Within DFT (PBEsol), In3CuSc2 (No. 156) is found to have a cell volume per atom of 21 Å^3/atom.
Ni5PdCo3Fe3 (No. 25) was studied in PET-OMat-S (machine-learned potential), where its cell volume per atom equals 11 Å^3/atom.
Within PET-MAD-S 1.6+D3(BJ) (machine-learned potential), γ-nitrogen (N) is found to have a cell volume per atom of 22 Å^3/atom.
YCoIn5 (P4/mmm) was studied in TM, where its cell volume per atom equals 21 Å^3/atom.
Zr3GeO8 (No. 121) (pressurized to 1.5 GPa) was studied in hybrid DFT (HSE06), where its cell volume per atom equals 11 Å^3/atom. As measured, Zr3GeO8 (I-42m) at ambient pressure has a volume of 10.91 Å³/atom (diffraction).
Within DFT (PBEsol), InMnVF6 (P312) is found to have a cell volume per atom of 16 Å^3/atom.
ordered In0.6Ga0.4Sb (No. 119) was studied in DFT (r2SCAN), where its cell volume per atom equals 33 Å^3/atom.
Within DFT (PBEsol), Zr4Rh4SbAs3 (P-43m) is found to have a cell volume per atom of 19 Å^3/atom.
KNa2VO4 (I-42m) was studied in hybrid DFT (HSE06), where its cell volume per atom equals 15 Å^3/atom.
Pd3Co5 (No. 160) (pressurized to 2.5 GPa) was studied in EAM (force field), where its cell volume per atom equals 13 Å^3/atom.
Within r2SCAN+D3(BJ), V3NbSe6Te2 (No. 156) is found to have a cell volume per atom of 22 Å^3/atom.
Within DFT (PBEsol), Ru6Rh (No. 166) is found to have a cell volume per atom of 13 Å^3/atom.
Within DFT (PBEsol), ZrHf2SiS8 (No. 111) is found to have a cell volume per atom of 19 Å^3/atom.
Ru4TiGe3 (No. 139) was studied in HISS, where its cell volume per atom equals 13 Å^3/atom.
Al2Ir3Mo (No. 123) was studied in DFT (r2SCAN), where its cell volume per atom equals 14 Å^3/atom.
C6H3I3 (No. 19) was studied in rev-vdW-DF2, where its cell volume per atom equals 19 Å^3/atom. In the lab, it shows a volume of 18.62 Å³/atom (161 K, diffraction).